{"formula": "Al₂CuNi", "sg": "R3m", "case": "in the NiAgAl₂ lattice", "xc": "DFT (PBE)", "Fermi-surface average of vF [10⁵ m/s]": 4.907, "direction-averaged ωp [eV]": 5.671, "free-carrier plasma energy in the ab plane [eV]": 5.482, "Drude ħω_p (c-axis component) [eV]": 6.033, "ρ0λ averaged over transport directions [10⁻¹⁶ Ω m²]": 10.75, "ρλ figure of merit for basal-plane transport [10⁻¹⁶ Ω m²]": 10.42}
{"formula": "A15 SiV₃", "xc": "DFT (PBE)", "remark": "doubtful: the average over energy may be far from the value at the Fermi level itself, and can even change the other way", "density of states within about 0.2 eV of the Fermi energy [states/eV per atom]": 1.517}
{"formula": "Bi₂GeS₇Sb₂", "sg": "P3̄m1", "xc": "rev-vdW-DF2", "me* [m_0]": 0.24}
{"formula": "CoFePdNi5", "sg": "P4/mmm", "xc": "MACE-MPA-0 (machine-learned potential)", "volume [Å³/atom]": 12}
{"formula": "GeN₄SiZn₂", "sg": "P2₁", "case": "(001) plane strained biaxially by +0.5%", "xc": "PET-MAD-S 1.6 (machine-learned potential)", "strain-induced change in total energy [meV atom⁻¹]": 0.641, "mean in-plane normal stress in the tension-positive convention [GPa]": 1.900}
{"formula": "MgO₈Rh₄", "sg": "R3m", "xc": "MACE-MPA-0 (machine-learned potential)", "elastic modulus C44 [GPa]": 25.02, "νH": 0.384, "longitudinal sound speed in the polycrystalline material [km/s]": 5.092, "polycrystalline transverse sound velocity [km/s]": 2.207, "elastic Debye temperature θD [K]": 321.3}
{"formula": "Cl₄CuHg", "sg": "P4̄m2", "xc": "PBE+D3(BJ)", "remark": "doubtful", "net spin moment [μB per atom]": 0.2}
{"formula": "Mg2Zn2S3Se", "sg": "Pm", "xc": "DFT (PBE)", "volume [Å³/atom]": 22}
{"formula": "FeMnNiPt", "sg": "Pmm2", "case": "+3% (010) biaxial strain, out-of-plane dimension fixed", "xc": "PET-OMat-S (machine-learned potential)", "strain-induced change in total energy [meV atom⁻¹]": 21.81, "mean in-plane normal stress in the tension-positive convention [GPa]": 8.785}
{"formula": "NaC", "sg": "I41/acd", "case": "+2.25% biaxial strain in the (001) plane, other dimensions held", "xc": "HSE06@PBE", "calculated Eg (direct) [eV]": 4.789}
{"formula": "Mn₂SeTe", "sg": "R3m", "case": "antiferromagnetic order between adjacent (101̄0) planes", "xc": "DFT (PBEsol)", "maximum atom-resolved spin moment [Bohr magnetons]": 3.885, "energy relative to the FM-initialized state [meV per Mn atom]": -268.9}
{"formula": "CsNaCl2", "sg": "Cmcm", "xc": "PET-OMat-S (machine-learned potential)", "bulk modulus [GPa]": 15}
{"formula": "GaIn₂P₃", "sg": "I4̄m2", "case": "in the In₂GaAs₃ lattice", "xc": "DFT-LDA", "elastic modulus C33 [GPa]": 80.08, "elastic modulus C44 [GPa]": 44.17, "νH": 0.179, "longitudinal sound speed in the polycrystalline material [km/s]": 4.655, "polycrystalline transverse sound velocity [km/s]": 2.910, "elastic Debye temperature θD [K]": 323.7}
{"formula": "BrSbSr", "sg": "Fdd2", "xc": "DFT (PBEsol)", "heat of formation [eV per atom]": -1.0}
{"formula": "CuAu-ordered AsGa₂P", "xc": "DFT (PBE)", "volume [Å³/atom]": 22}
{"formula": "AlAsGaSb", "sg": "Pmm2", "xc": "PET-OMat-S (machine-learned potential)", "volume [Å³/atom]": 27}
{"formula": "2H-CSi", "sg": "P6₃mc", "case": "(112̄0) plane strained biaxially by +2%", "xc": "GFN1-xTB (tight binding)", "remark": "without LO-TO splitting", "highest-frequency Γ mode without LO–TO splitting [cm-1]": 668, "lab value": "unstrained CSi (3-layer polytype, F-43m): highest zone-centre phonon = 795 cm⁻¹ (Raman)"}
{"formula": "In2GaSeS3", "sg": "P3m1", "case": "+4.5% uniaxial strain along [11-20]", "xc": "r2SCAN+D3(BJ)", "density of states within about 0.2 eV of the Fermi energy [states/eV per atom]": 0.426, "strain-induced change in total energy [meV atom⁻¹]": 4.211, "σ_uniaxial (tensile > 0) [GPa]": 1.091}
{"formula": "CoGe", "sg": "Pm3̄m", "xc": "DFT (PBEsol)", "bulk modulus [GPa]": 177}
{"formula": "Al₂CoCu", "sg": "P4/mmm", "case": "pressurized to 2 GPa", "xc": "DFT (PBE)", "density of states within about 0.2 eV of the Fermi energy [states/eV per atom]": 0.366, "spin polarisation near the Fermi level [%]": 1.91, "maximum atom-resolved spin moment [Bohr magnetons]": 0.511}
{"formula": "CrN₅Ti₂Zr₂", "sg": "Immm", "case": "+3% uniaxial deformation along [100]", "xc": "DFT (PBEsol)", "volume [Å³/atom]": 10}
{"formula": "Cl₅Cs₃Zn", "sg": "I4/mcm", "case": "+0.5% uniaxial deformation along [100]", "xc": "DFT (PBEsol)", "me* [m_0]": 0.42}
{"formula": "wurtzite GaP", "case": "+1.5% (0001) biaxial strain, out-of-plane dimension fixed", "xc": "r2SCAN meta-GGA", "εs": 11, "lab value": "unstrained GaP (zincblende, F-43m): static permittivity = 11.1 (300 K)"}
{"formula": "AlLa₂O₆Sc", "sg": "C2/m", "case": "+3% (100) biaxial strain, out-of-plane dimension fixed", "xc": "DFT-LDA", "calculated band gap [eV]": 3.8}